{"compound": "trigonal HfNbAlC", "space_group": "P-3m1, no. 164", "method": "DFT-PBE", "density of states within about 0.4 eV of the Fermi level [states/eV per atom]": 0.339}
{"compound": "α-Ga2O3", "system": "(0001)-oriented surface, 4.5 Å film", "method": "PBE+D3", "remark": "doubtful: it includes the strain energy of another functional's geometry", "surface energy [J/m2]": 1.2}
{"compound": "monoclinic Sb3Al3P2As4", "space_group": "Cm, no. 8", "method": "DFT-PBEsol", "volume [Å³/atom]": 24}
{"compound": "Bi3SbSe3Te3", "system": "Br substituting for Se (next to 3 Bi) in a sheet, 1 in 6", "method": "revPBE", "remark": "doubtful: it includes the strain energy of another functional's geometry", "substitution energy [eV]": 0.1}
{"compound": "sulvanite (Cu3VS4)", "method": "DFT-PBE", "static permittivity": 7}
{"compound": "Sc3TiN4", "space_group": "Pm-3m", "system": "neutral Sc vacancy, 32-atom cell", "method": "DFT-PBEsol", "density of states within about 0.4 eV of the Fermi level [states/eV per atom]": 0.106}
{"compound": "HfSeTe", "space_group": "P3m1", "system": "sheet, 3 layers", "method": "PBE+D3(BJ)", "cleavage energy [J/m2]": 0.5}
{"compound": "SiGe2N4", "space_group": "P21/m", "method": "RPBE", "remark": "doubtful: it includes the strain energy of another functional's geometry", "energy of formation [eV/atom]": -0.2}
{"compound": "rhombohedral KPd2O3", "space_group": "R-3m, no. 166", "system": "Sr_K center, 1 in 8", "method": "DFT-PBEsol", "net spin moment of the cell [μB]": 1, "largest spin moment on one atom [μB]": 0.157}
{"compound": "rhombohedral K3AgH2N2", "space_group": "R3m, no. 160", "method": "DFT (r2SCAN)", "remark": "doubtful: it includes the strain energy of another functional's geometry", "energy of formation [eV/atom]": 0.1}
{"compound": "rhombohedral BiI3", "method": "PET-MAD-S 1.6+D3(BJ) (machine-learned potential)", "energy of formation [eV/atom]": -0.8, "experiment": "formation enthalpy -150 kJ/mol (at 298 K)"}
{"compound": "Bi2SeTe2", "space_group": "R3m", "system": "sheet, 2 layers", "method": "hybrid DFT (HSE06)", "remark": "doubtful", "electron affinity [eV]": 5.1}
{"compound": "FeB-type TiSi", "system": "v_Ti^0 center, 32-atom cell, Si-rich", "method": "PET-MAD-S 1.6 (machine-learned potential)", "defect formation energy [eV]": 1.5}
{"compound": "orthorhombic CaMgSi", "space_group": "Pnma, no. 62", "system": "Ta_Ca center, 1 in 8", "method": "DFT-PBEsol", "remark": "doubtful", "substitution energy [eV]": 2.8}
{"compound": "PdNiGe2", "space_group": "Pmn21", "method": "RPBE", "remark": "doubtful: it includes the strain energy of another functional's geometry", "energy of formation [eV/atom]": -0.3}
{"compound": "monoclinic WMoS2Te2", "space_group": "Cm, no. 8", "method": "PET-OMAD-S+D3(BJ) (machine-learned potential)", "remark": "without LO-TO splitting", "top optical phonon [cm-1]": 409}
{"compound": "hexagonal MnB2", "space_group": "P6/mmm, no. 191", "system": "Hf_Mn center, 1 in 8", "method": "LAK", "density of states within about 0.4 eV of the Fermi level [states/eV per atom]": 0.172, "spin polarisation near the Fermi level [%]": -29.09, "net spin moment of the cell [μB]": 2.698, "largest spin moment on one atom [μB]": 3.208}
{"compound": "rocksalt InN", "system": "O_i^0 center, 32-atom cell", "method": "DFT-PBEsol", "largest shift of a host atom [Å]": 0.678}
{"compound": "rhombohedral Hg2PBr", "space_group": "R3m, no. 160", "system": "(11-20)-oriented surface, 8.7 Å film", "method": "PW91", "ionization energy [eV]": 5.5}
{"compound": "tetragonal Ti2HfCN2", "space_group": "I4/mmm, no. 139", "system": "(110)-oriented surface, 8.8 Å film", "method": "DFT-PBE", "work function [eV]": 3.0}
{"compound": "Sb4Se3Te3", "space_group": "Pm", "method": "hybrid DFT (HSE06)", "remark": "doubtful: the k-points may have missed a band edge, or a crossing of bands", "calculated band gap [eV]": 0.8, "experiment": "Sb2Se1.5Te1.5 (alloy): optical gap 0.09 eV (optical properties)"}
{"compound": "orthorhombic Ni2GeSi", "space_group": "Pmn21, no. 31", "system": "(010)-oriented surface, 16.2 Å film", "method": "DFT (LDA)", "work function [eV]": 4.9}
{"compound": "Ge2S3Se", "system": "As_Se center in a sheet, 1 in 6", "method": "PBE+D3", "remark": "doubtful", "substitution energy [eV]": 1.0}
{"compound": "rhombohedral Nb2CN", "space_group": "R-3m, no. 166", "system": "v_C^0 center, 28-atom cell", "method": "DFT-PBE", "density of states within about 0.4 eV of the Fermi level [states/eV per atom]": 0.365}